Calculated properties

perovskite potassium zinc trifluoride (Pm3̄m) was studied in GGA-PBEsol, where its mean electron mass equals 0.44 m_e.
ordered W₀.₁₂₅Mo₀.₈₇₅ (P2/m) was studied in EAM (force field), where its lowest optical phonon at the zone centre (negative if imaginary) equals 103.7 cm⁻¹.
Within DFT-LDA, Cs₂Ca₂Cl₅Br (Cmmm) is found to have a mean electron mass of 0.36 m_e.
Within revPBE, MgHfO3 (C2/m) is found to have a computed smallest direct gap of 4.072 eV.
Within DFT-LDA, Re4Se3Te5 (P3m1) (remark: doubtful: it includes the strain energy of another functional's geometry) is found to have an energy of formation of 0.16 eV/atom.
VWN2 (Imm2) (+1.6% uniaxial strain along [001]) was studied in MACE-MPA-0 (machine-learned potential), where its volume equals 9.5 Å³/atom.
Within MACE-MPA-0 (machine-learned potential), KCoF₃ (potassium trifluorocobaltate(II)) (P4/mmm) (uniaxial strain ∥ [110]: +1.6%) is found to have an energy relative to the unstrained cell of 0.784 meV/atom and a uniaxial stress, positive in tension of 1.106 GPa.
CsSrFeO3 (Cmce) was studied in PBE+U, where its lattice constant a equals 5.961 Å, its lattice constant b equals 11.73 Å and its lattice constant c equals 12.71 Å.
Within PBE+D3(BJ), VTaSe4 (P-6m2) (-2% biaxial strain in the (0001) plane) is found to have a volume of 19.8 Å³/atom.
Within GGA-PBEsol, wurtzite gallium monophosphide (P6₃mc) (uniaxial strain ∥ [112̄0]: +0.8%) (remark: doubtful) is found to have a static permittivity of 12.4. Experiment gives unstrained GaP (zincblende, F-43m) a static permittivity of 11.1 (300 K).
Within MACE-MPA-0+D3(BJ) (machine-learned potential), Cd₂SnZnO₄ (Pm) (+1.2% (001) biaxial strain) is found to have an energy relative to the unstrained cell of 1.503 meV/atom and a mean in-plane stress, positive in tension of 1.329 GPa.
MgCd₂S₂Se (P3m1) (-2.4% (112̄0) biaxial strain) was studied in GGA-PBEsol, where its volume equals 24.5 Å³/atom.
Within HSE06@PBE, InAl5N6 (Cm) is found to have a computed band gap of 3.92 eV.
Within LAK, LaScMn₂O₆ (P3̄m1) is found to have a net moment of 0.80 μB/atom.
Ga₃B₃As₂Sb₄ (Cm) was studied in PET-OMAD-S (machine-learned potential), where its volume equals 20.9 Å³/atom.
HfZrPdP (P2₁/m) was studied in MACE-MPA-0 (machine-learned potential), where its volume equals 17.6 Å³/atom.
Within GGA-PBEsol, Mn₂NiO₃ (P3̄m1) (uniaxial strain ∥ [0001]: -1.6%) is found to have a mean transverse strain of 0.227 %.
Within PET-MAD-S 1.6 (machine-learned potential), Ru₂Ni (P4/nmm) ((100)-plane biaxial strain: +2%, cell clamped out of plane) is found to have an energy relative to the unstrained cell of 16.79 meV/atom and a mean in-plane stress, positive in tension of 10.25 GPa.
NbBGe2 (R3m) was studied in PET-OMat-S (machine-learned potential) (remark: without LO-TO splitting), where its top optical phonon equals 492 cm-1.
Within PET-MAD-S 1.6 (machine-learned potential), Sc₅GaN₆ (P2/m) (remark: without LO-TO splitting) is found to have a top optical phonon of 680 cm-1.
Sc₂H₃Br₃ (R32) was studied in HSE, where its computed band gap equals 2.98 eV.
Within PET-OMat-S+D3(BJ) (machine-learned potential), rutile SnO2 (P42/mnm) (+3.6% biaxial strain in the (001) plane, other dimensions held) (remark: without LO-TO splitting) is found to have a top optical phonon of 640 cm-1. When unstrained SnO2 (rutile, P42/mnm) is measured, the highest zone-centre phonon is 779.5 cm⁻¹ (powder, 80 K, Raman spectroscopy).
Within PET-MAD-S 1.6 (machine-learned potential), ZnSiN₂ (zinc silicon nitride) (R3m) (-2.4% (0001) biaxial strain) (remark: without LO-TO splitting) is found to have a top optical phonon of 1044 cm-1.
MnCoNi₆ (P4/mmm) was studied in GGA-PBEsol, where its energy of formation equals -0.04 eV/atom.
Within GGA-PBEsol, Ga₃Al₂As₄Sb (R3m) (-1.6% (0001) biaxial strain) is found to have a strain normal to the (0001) plane of 0.820 %.
Au₄In₃Sn (Pmm2) (uniaxial strain ∥ [001]: -2.4%) was studied in CHGNet 0.3.0 (machine-learned potential) (remark: doubtful: it relaxed to a cell whose proportions differ from the given one's by over 8%), where its volume equals 22.3 Å³/atom.
Within SevenNet-l3i5 (machine-learned potential), Si₂P₂O (Cmc2₁) is found to have a bulk modulus of 29 GPa.
WTiSi₄ (Cmme) was studied in PET-OMAD-S (machine-learned potential) (remark: without LO-TO splitting), where its top optical phonon equals 385 cm-1.
K3GaO3 (C2/m) was studied in GGA-PBE (remark: doubtful: it includes the strain energy of another functional's geometry), where its energy of formation equals -1.55 eV/atom.
Ga₃PAs₂ (Cc) was studied in HSE06@PBE, where its computed band gap equals 1.74 eV.
Within PET-OMAD-S (machine-learned potential), ordered CdS₀.₅Se₀.₅ (P3m1) is found to have a volume of 26.4 Å³/atom.
AlBNSb (Cm) was studied in r²SCAN, where its shortest distance from Sb to its first shell of neighbours equals 2.229 Å and its longest distance from Sb to its first shell of neighbours equals 2.255 Å.